When tetragonal CoNi2Si2 in I4/mmm is calculated with DFT (r2SCAN), the V/N is 12.4 Å^3/atom.

We ran AM05 on trigonal Nb2Ta4Mo3 in P-3m1 (lattice fixed to that of Nb2W4Mo3) and found that its DOS near EF (about ±0.2 eV) is 0.844 states/eV per atom.

When monoclinic Ba2SbAsO6 in Cm is calculated with SevenNet-l3i5+D3(BJ) (machine-learned potential), the heat of formation is -2.09 eV atom⁻¹.

When monoclinic GeSc2S4 in C2/m is calculated with DFT (r2SCAN), the theoretical density is 3.189 g/cc, the average nearest-neighbor distance is 2.556 Å, the lattice constant a is 13.97 Å, the b is 3.732 Å, the c is 6.456 Å and the ∠(a, c) of the conventional cell is 115.9 degrees.

When MnP-type PdGe is calculated with hybrid DFT (HSE06), the V/N is 16.0 Å^3/atom. In the lab, it shows a volume of 15.75 Å³/atom (diffraction).

When SrAuAl2Ge in I4mm is calculated with PET-MAD-S 1.6 (machine-learned potential), the V/N is 21.0 Å^3/atom.

When rhombohedral Hf5Tl2N3 in R-3m is calculated with PET-MAD-S 1.6 (machine-learned potential), the heat of formation is -1.20 eV atom⁻¹.

When Ti2Zr2O in P4/mmm is calculated with SCAN, the theoretical band gap is 0.00 eV.

We ran MVS on tetragonal V2PtAuNi8 in P-4m2 and found that its DOS near EF (about ±0.4 eV) is 0.976 states/eV per atom.

We ran DFT (r2SCAN) on tetragonal Cs2RbFeF6 in I4/m (non-spin-polarized) (remark: doubtful: it includes the strain energy of another functional's geometry) and found that its total energy with respect to the ferromagnetically initialised solution is 2244 meV per Fe atom.

When orthorhombic CsPbI3 in Cmcm is calculated with WC (remark: doubtful: it includes the strain energy of another functional's geometry), the energy per atom referenced to the Pnma structure is 12.94 meV/atom.

When face-centered cubic Rh ((110)-plane biaxial strain: -1%) is calculated with MEAM (force field), the V/N is 13.5 Å^3/atom. When unstrained Rh (Fm-3m) is measured, the volume is 13.75 Å³/atom (diffraction).

When tetragonal RhPt3Pd2 in P4/mmm is calculated with DFT (r2SCAN), the V/N is 14.9 Å^3/atom.

When orthorhombic Ba2LiAuIn4 in Amm2 is calculated with PET-OMat-S (machine-learned potential) (remark: without LO-TO splitting), the highest-frequency Γ mode without LO–TO splitting is 342 cm⁻¹.

When FePd6Cu in P4/mmm is calculated with PET-OMat-S (machine-learned potential), the Voigt–Reuss–Hill shear modulus is 53.80 GPa, the VRH Young's modulus is 143.7 GPa, the elastic stiffness coefficient c11 is 184.4 GPa, the elastic stiffness coefficient c12 is 126.0 GPa, the elastic stiffness coefficient c13 is 127.5 GPa and the elastic stiffness coefficient c33 is 180.8 GPa.

When orthorhombic MnRhNiIn in Pmmm is calculated with hybrid DFT (HSE06), the net spin moment is 1.23 μB per atom.